Compound  Space group  System  Functional  Remark  Result  observed
Au4Ag2In3  C2/m  -  HSEsol+SOC  -  calculated band-gap energy 0.00 eV  -
ScAgGe2  P4/nmm, no. 129  -  HSE06 hybrid DFT  -  electronic DOS in a window of about ±0.2 eV centered on the Fermi energy 0.397 states/eV per atom; GH 48.28 GPa; VRH-averaged elastic modulus E 122.8 GPa; elastic stiffness c11 145.8 GPa; elastic stiffness c12 77.90 GPa; elastic stiffness c13 56.62 GPa  -
Ba2BiBr  R-3m  -  WC  -  hole eff. mass (directional harmonic avg.) 0.454 m₀  -
Cu4ZnCdO8  F-43m  -  r2SCAN meta-GGA  -  highest spin moment of any atom 0.941 μB; median of the optical transition energies 2.432 eV  -
L12 Ni3Sn  Pm-3m  +1% biaxial strain in the (001) plane  MS2  -  mean magnitude of the group velocity on the Fermi surface 1.533 10⁵ m/s  -
W3CrO12  I4mm, no. 107  -  r2SCAN meta-GGA  -  enthalpy of formation -2.02 eV/atom  -
Rb2MnI6  Fm-3m, no. 225  in the unit cell of K2MnI6  HSEsol  -  highest spin moment of any atom 4.024 μB  -
FeIrAs  P-62m  on the lattice of FeCoAs  DFT (PBEsol)  -  magnetic moment 0.69 μ_B/atom  -
orthorhombic YAlO3  -  (100)-plane biaxial strain: +3%, cell clamped out of plane  PET-OMat-S (machine-learned potential)  -  strain energy 25.25 meV atom⁻¹; average in-plane normal stress (+ tensile, − compressive) 12.02 GPa  -
Cr2FeGaN  P4/mmm  +2.4% biaxial strain in the (001) plane  DFT (PBEsol)  -  electronic DOS in a window of about ±0.2 eV centered on the Fermi energy 0.876 states/eV per atom; spin polarisation near the Fermi level -1.91 %; highest spin moment of any atom 1.377 μB; MCA energy (positive for easy-axis anisotropy) -0.008 meV atom⁻¹; MAE per unit volume (positive for easy-axis anisotropy) -0.119 MJ/m³; orbital magnetic moment of the most magnetic element 0.061 μB  -
K2VFCl4  P4/mmm, no. 123  -  rSCAN  -  calculated band-gap energy 0.00 eV  -
Ta2IrNi8  C2/m, no. 12  -  DFT (PBEsol)  without LO-TO splitting  highest Γ-point phonon frequency 271 1/cm  -
Ta2SiGe  Pmmm, no. 47  -  PET-OMAD-S (machine-learned potential)  -  cell volume per atom 15.9 Å³ per atom  -
Cu2CdGeS4  Aem2, no. 39  -  HSE06 hybrid DFT  -  cell volume per atom 20.2 Å³ per atom  Cu2CdGeS4 (Pmn21): volume = 19.85 Å³/atom (diffraction)
C6H6Br2N2O  P-1, no. 2  -  r2SCAN+D3(BJ)  doubtful  electron effective mass 5.01 m₀  -
AgReO4  I41cd, no. 110  -  HSE06 hybrid DFT  doubtful: it relaxed to a cell whose proportions differ from the given one's by over 8%  calculated minimum vertical band gap 4.348 eV; hole eff. mass (directional harmonic avg.) 3.635 m₀; GH 5.64 GPa; VRH-averaged elastic modulus E 15.60 GPa; elastic stiffness c11 24.33 GPa; elastic stiffness c12 14.22 GPa  -